DFT results

Q: What does HSE give for a (100)-oriented surface of Pt8Ni (I4/mmm) (8.2 Å slab) (remark: doubtful: it includes the strain energy of another functional's geometry)?
A: The surface energy is 1.99 J/m².

Task: estimate the LDA result for a (100)-oriented surface of CaPdNiP2 (I-4m2) (4.0 Å slab).
Answer: density of states within about 0.2 eV of the Fermi level 0.315 states/eV per atom

Task: estimate the r2SCAN+D3(BJ) result for a neutral Ti antisite on the Zr site (Ti_{Zr}) in Zr2TiVS8 (P-3m1) (supercell size: 36 atoms) (remark: doubtful: the cells may differ in a second way, such as a distortion that only some of them made, so their differences needn't come from the stated change).
Answer: largest spin moment on one atom 1.361 μB

Task: estimate the HSE result for a (311)-oriented surface of c-Si (H-terminated 13.1 Å slab).
Answer: calculated band gap 1.63 eV
In experiments on bulk Si (diamond cubic, Fd-3m), the band gap is 1.1 eV.

Task: estimate the GGA-PBEsol result for C on the N site (CN) in MgSc2InN (P4/mmm) (1/8 substitution).
Answer: substitution energy 2.77 eV

Task: estimate the LDA result for MnIr5Sn6 (P-62m) (close dopant pair) (remark: doubtful: it includes the strain energy of another functional's geometry).
Answer: interaction energy of the pair (negative for attraction) 0.359 eV

Q: What does HSE give for the (100) surface of HfPt7 (I4/mmm) (7.9 Å film)?
A: The work function is 5.05 eV.

Q: What does r²SCAN give for LaRhGa4Si2 (P4/mmm)?
A: The lattice constant a is 4.339 Å, the lattice constant c is 7.769 Å, the density is 6.548 g/cm³, the mean distance to the nearest neighbour is 2.569 Å and the mean distance from Si to its 5 nearest neighbours is 2.532 Å.

Q: What does HSEsol give for a film with its surfaces parallel to the (110) planes of CdSnSb2 (approximately 14 Å thick, with P on the outermost Sb sites)?
A: The electron affinity is 4.33 eV.

Task: estimate the GGA-PBEsol result for Sc on the Y site (ScY) in YIr2GaSi (P4/nmm) (1/8 substitution).
Answer: substitution energy 0.35 eV

Task: estimate the HSE result for the (10-10) surface of La3Pt2CuIn3 (P-62m) (6.7 Å film) (remark: doubtful: it includes the strain energy of another functional's geometry).
Answer: surface energy 1.15 J/m²

Task: estimate the MACE-MPA-0 (machine-learned potential) result for a (110)-oriented surface of Zr8N2O3 (C2/m) (5.5 Å slab).
Answer: surface energy 1.64 J/m²

Q: What does MACE-MPA-0 (machine-learned potential) give for LaAgOSe (P4/nmm) (remark: without LO-TO splitting)?
A: The highest zone-center phonon frequency is 423 cm⁻¹.

Q: What does GGA-PBEsol give for a neutral Mg vacancy in MgMoF5 (C2/c) (28-atom cell) (remark: not the ground state)?
A: The net spin moment of the cell is 10 μB and the largest spin moment on one atom is 1.565 μB.

Q: What does OFR2 give for a neutral Sb-on-Au antisite in SrAu4Sb (F-43m) (24-atom cell, from the pure elements) (remark: doubtful: it includes the strain energy of another functional's geometry)?
A: The formation energy is 0.30 eV.

Task: estimate the HSEsol result for Re on the Al site (ReAl) (next to 1 N) in Al6C3N2 (R-3m) (1/24 substitution) (remark: doubtful: the result may have an error that comes from the set-up or the analysis).
Answer: largest spin moment on one atom 0.054 μB

Task: estimate the GGA-PBEsol result for a neutral Ga antisite on the In site (GaIn) (site 1 of 2) in In2Ga5Sb7 (P1) (supercell size: 28 atoms).
Answer: calculated gap between filled and empty levels 0.000 eV

Q: What does HSEsol give for the (110) surface of Y3AlN (Cmcm) (13.6 Å film)?
A: The density of states within about 0.4 eV of the Fermi level is 0.555 states/eV per atom.

Task: estimate the vdW-DF result for IrCo2Ga (F-43m) (remark: doubtful: it includes the strain energy of another functional's geometry).
Answer: formation energy -0.01 eV per atom

Q: What does LDA give for LaAgMo2O8 (I-4)?
A: The hole mass (harmonic mean over directions) is 5.444 m_e.

Task: estimate the r2SCAN+SOC result for ZrHfPd2 (Cmmm).
Answer: density of states within about 0.4 eV of the Fermi level 0.842 states/eV per atom

Task: estimate the AM05 result for a (001)-oriented surface of ZnVO3 (Pnma) (7.5 Å slab) (remark: doubtful: it includes the strain energy of another functional's geometry).
Answer: surface energy 1.13 J/m²

Task: estimate the HSE result for Cl on the S site (ClS) in Cu2Al2STe3 (C2) (1/4 substitution).
Answer: calculated widest gap near the Fermi level 1.565 eV and calculated gap between filled and empty levels 0.000 eV

Q: What does r²SCAN give for a (101)-oriented surface of Ca4AlSn3 (I4/mcm) (8.0 Å slab)?
A: The mean distance to the nearest neighbour is 2.970 Å, the distance between the film's outermost nuclei is 6.902 Å and the shortest distance between two atoms is 2.622 Å.